Formula  Space group  Case  Method  Volume per atom [Å^3/atom]  experimental value
zincblende SiGe  -  -0.75% biaxial strain in the (001) plane  Tersoff (force field)  21  -
As5 Ga3 In2  C2, monoclinic  -3.6% uniaxial strain along [100]  SevenNet-l3i5 (machine-learned potential)  26  -
Au3 Cu1  Pm-3m, cubic  +1.5% biaxial strain in the (001) plane  r²SCAN  16  unstrained Au3 Cu1 (Pm-3m): volume = 15.58 Å³/atom (diffraction)
Fe21 Ge6 Mg2  Fm-3m, cubic  -  GGA-PBE  14  -
HfTa3C4  C2/m  -  GGA-PBEsol  11  -
B4 Co1 Fe2 Ni1  Pm, monoclinic  -  PET-OMat-S (machine-learned potential)  8  -
Ga2SeS  P3m1  -  SevenNet-0+D3(BJ) (machine-learned potential)  23  -
Ga1 In2 O6 Sc1  R3, rhombohedral  -  GGA-PBE  12  -
In3GaTe4  P3m1  -  PBE+D3(BJ)  34  -
Al3 Co1  P4/mmm, tetragonal  +2.4% uniaxial strain along [100]  GGA-PBE  14  -
Hf5 N8 Si1  R-3m, rhombohedral  at 5 GPa  MACE-MPA-0 (machine-learned potential)  12  -
zinc sulfide  P6₃mc, hexagonal  +3% biaxial strain in the (0001) plane  Stillinger-Weber (force field)  20  unstrained ZnS (16-layer polytype, P63mc): volume = 19.78 Å³/atom (diffraction)
Ag1 Al4  P-6m2, hexagonal  -1% biaxial strain in the (11-20) plane  GGA-PBEsol  16  -
silver selenide  I4/mmm, tetragonal  +0.5% biaxial strain in the (001) plane  GGA-PBE  22  unstrained Ag2Se (P212121): volume = 19.86 Å³/atom (290 K, diffraction)
lead telluride  P6₃/mmc, hexagonal  -4.5% biaxial strain in the (0001) plane  GFN1-xTB (tight binding)  29  unstrained PbTe (Fm-3m): volume = 33.61 Å³/atom (298 K, diffraction)
Ti3TaSi4  Pmmm  -  PW91  15  -
Ag1 In1 S1 Te1  I2₁2₁2₁, orthorhombic  -  PET-MAD-S 1.6 (machine-learned potential)  29  -
Si5C7  Cm  -0.5% biaxial strain in the (010) plane  r²SCAN  10  -
Al1 Bi2 O6 Ti1  P4/mmm, tetragonal  -  MACE-MPA-0 (machine-learned potential)  12  -
Hf3GeO8  Pmm2  at 3 GPa  GGA-PBEsol  11  -
Ca1 O6 Sr1 Zr2  P4/mmm, tetragonal  -  GGA-PBEsol  14  -
cubic lead zirconate  Pm-3m, cubic  at 2 GPa  SCAN  14  PbZrO3 (Pbam) at ambient pressure: volume = 14.25 Å³/atom (300 K, diffraction)
Nb2 W3  C2/m, monoclinic  -  GGA-PBEsol  16  -
Bi1 K3 Nb2 O9  P4mm, tetragonal  -  GGA-PBE  14  -
Ni2Ga  P63/mmc  -  MACE-MPA-0 (machine-learned potential)  12  -
Br2 Cl1 Cs1 Pb1  P4/mmm, tetragonal  at 0.5 GPa  GGA-PBE  40  -
Al1 Ga1 S6 Sc2  R3, rhombohedral  +1% uniaxial strain along [0001]  GGA-PBEsol  19  -
BYNO  Fm-3m, cubic  -  r²SCAN  15  volume = 14.99 Å³/atom (diffraction)
Si8 Ti7 Zr1  Amm2, orthorhombic  -1.6% biaxial strain in the (100) plane  GGA-PBEsol  14  -
Ge1 N8 Si5  Pm, monoclinic  +2.4% biaxial strain in the (010) plane  PET-OMat-S+D3(BJ) (machine-learned potential)  11  -
GaAlP2  P3m1  -  PET-OMAD-S (machine-learned potential)  20  -
Na1 P1 S3  C2/m, monoclinic  -  PET-OMat-S (machine-learned potential)  25  -